DFT results

compound & symmetry & system & theory & remark & result & measured \\
\hline
K2 Mn1 S2 & No. 72 & - & HSE06 & - & calculated minimum direct band gap 3.78 eV & - \\
As4S5 & P21/m & - & PBEsol, with the gap widened to HSE06's & - & electronic part of the relative permittivity after widening the bandgap to that of HSE06 5.7; static permittivity εs (HSE06-corrected band gap) 7.1 & - \\
Fe1 Ge3 & No. 2 & (010) facet & r2SCAN & - & surface energy γ 0.57 J m-2 & - \\
yttrium heptatantalate & No. 188 & - & r2SCAN & - & shear modulus 57 GPa; Young's modulus 156 GPa & - \\
Bi2 Cd1 Si1 & No. 122 & - & r²SCAN+rVV10 & without scattering by electrons; metallic, and in good metals electrons carry most of the heat; the lattice part leaves out scattering by electrons, so may be too high & κL along a at 300 K (BTE, r2SCAN) 1.26 W m⁻¹ K⁻¹; b-axis lattice thermal conductivity at 300 K from the Boltzmann transport equation with r2SCAN 1.26 W m⁻¹ K⁻¹; lattice contribution to the c-axis thermal conductivity at 300 K from Boltzmann transport theory at the r2SCAN level 1.04 W m⁻¹ K⁻¹; κL (avg., isotopically pure, 300 K, r2SCAN-BTE) 1.19 W m⁻¹ K⁻¹; maximum directional lattice thermal conductivity at 300 K from the Boltzmann transport equation with r2SCAN 1.26 W m⁻¹ K⁻¹ & - \\
Au2 Ga2 In1 & No. 164 & - & r²SCAN+rVV10 & - & magnetic moment per atom 0.00 μ_B/atom & - \\
Ba4Zr3S10 & P21/c & - & r²SCAN+rVV10 & - & magnetic moment per atom 0.00 μ_B/atom & - \\
CuGeF6 & P-1 & - & r2SCAN & - & phonon mean free path at 50% cumulative lattice thermal conductivity at 300 K (BTE, r2SCAN) 13.7 nm; four-phonon scattering rate of heat-carrying phonons normalized to their total rate at 300 K (Boltzmann equation, r2SCAN functional) 11.9 % & - \\
BiMnO(AsO4) & P-1 & (010) surface & r²SCAN+U & - & surface energy γ 0.62 J m-2 & - \\
lead thiohypodiphosphate & No. 14 & (11-3) facet & r²SCAN+rVV10 & - & surface energy γ 0.36 J m-2 & - \\
Ga4GeBi2Te & I-42m & - & Boltzmann equation in r²SCAN+rVV10 & - & ratio of coherence conductivity κc to total lattice thermal conductivity κL at 300 K (BTE with the r2SCAN functional) 0.73 %; average frequency-normalised phonon linewidth at 300 K (Boltzmann transport, r2SCAN) 1.01 % & - \\
AgAlO2 & Pna21 & (011) surface & r2SCAN & - & surface energy γ 1.26 J m-2 & - \\
Cu2 S4 Sn1 Tl2 & No. 72 & - & r²SCANh & - & calculated bandgap 1.09 eV & band gap 1.4 eV (powder) \\
Hf3 N1 Sc1 & No. 156 & - & r2SCAN & - & formation energy from the elements -0.83 eV per atom & - \\
TlThF5 & P21/c & - & r²SCAN+rVV10 & - & calculated bandgap 5.01 eV & - \\
Fe3 Mn1 O5 & No. 63 & - & r²SCAN+U & the magnetic order is undecided & maximum magnetic moment on an individual atom 4.15 Bohr magnetons; magnetic polarization J 0.00 T; E(lowest non-FM order) − E(FM) -111 meV per magnetic atom & - \\
rock salt protactinium carbide & - & wavelength: 555, thickness: 200 & PBEsol, from the optical spectrum & - & ħω_p (Drude) 6.21 eV & - \\
orthorhombic chromium(III) vanadate & No. 63 & - & r2SCAN & - & compression modulus 109 GPa & bulk modulus 63 GPa (CrVO4-type) \\
ordered Hg₀.₅Cd₀.₅O & No. 12 & - & r²SCANh & - & calculated minimum direct band gap 1.80 eV; density ρ 8.95 g/cm^3; energy relative to competing phases -17 meV atom⁻¹ & - \\
Ge1 Nb2 O6 & No. 15 & - & r2SCAN & - & magnetic moment per atom 0.00 μ_B/atom & - \\
Co1 Fe4 Th1 & No. 187 & (20-21) facet & r2SCAN & - & surface energy γ 2.05 J m-2 & - \\
In1 Mg1 Y1 & No. 189 & - & PBEsol & - & electron-phonon resistivity at 300 K along the direction of highest conductivity 22.77 micro-ohm cm; ρ_max/ρ_min over crystal directions 2.83; resistivity due to phonon scattering at 77 K, calculated with Ziman's formula 7.19 micro-ohm cm; temperature coefficient of resistivity (TCR) due to electron-phonon scattering at 300 K 0.353 % per K; Drude scattering time τ at 300 K 44.0 fs; ħω_p (PBEsol) 1.67 eV & - \\
CsCl-type cobalt monoaluminide & - & - & linear response in LDA & - & maximum Stoner factor 0.68 & - \\
O6 Rb8 Sn1 & No. 185 & - & a photodiode's simulation (drift-diffusion, with HSE06's gap and AMSET on r²SCAN's bands) & - & PD bandwidth 1.14 GHz; η × f_3dB 1.14 GHz; saturation current density J_sat 43.6 A/cm²; QE (λ = 193 nm) 100 % & - \\